formula  symmetry  case  method  result  observed
monoclinic HfWO4  Pc, #7  -  DFT-PBEsol  shortest distance from W to its first shell of neighbours 1.977 Å; longest distance from W to its first shell of neighbours 2.161 Å  -
tetragonal ZrPdPb2  P4/nmm, #129  -  PET-MAD-S 1.6 (machine-learned potential)  formation energy -0.33 eV/atom  -
monoclinic Si3GeSn2  Cm, #8  -  DFT-PBEsol  shortest distance from Sn to its first shell of neighbours 2.530 Å; longest distance from Sn to its first shell of neighbours 2.749 Å  -
cubic CsW2O6  Fd-3m, #227  -  DFT-PBE  density 6.995 g/cm³; mean distance to the nearest neighbour 2.094 Å; lattice constant a 10.43 Å; mean distance from the W site to its 6 nearest neighbours 1.944 Å  a = 10.321 Å (single crystal, 250 K, synchrotron single-crystal X-ray diffraction)
cubic Rh3Ge  Pm-3m, #221  -  WC  density of states within about 0.2 eV of the Fermi level 1.254 states/eV per atom; mean Fermi velocity 2.374 10⁵ m/s  -
cubic ordered NiGa0.5Al0.5  Fm-3m, #225  -  DFT (LDA)  calculated band gap 0.00 eV  -
hexagonal B2NP  P-6m2, #187  P = 6 GPa  vdW-DF  volume 12.3 Å³/atom  -
C1b MnPtSb  -  -  DFT-PBEsol  density of states within about 0.2 eV of the Fermi level 0.266 states/eV per atom; mean Fermi velocity 7.713 10⁵ m/s; spin polarisation near the Fermi level 83.96 %; shear modulus (Hill average) 31.62 GPa; Young's modulus (Hill average) 87.77 GPa; elastic constant C11 158.1 GPa  -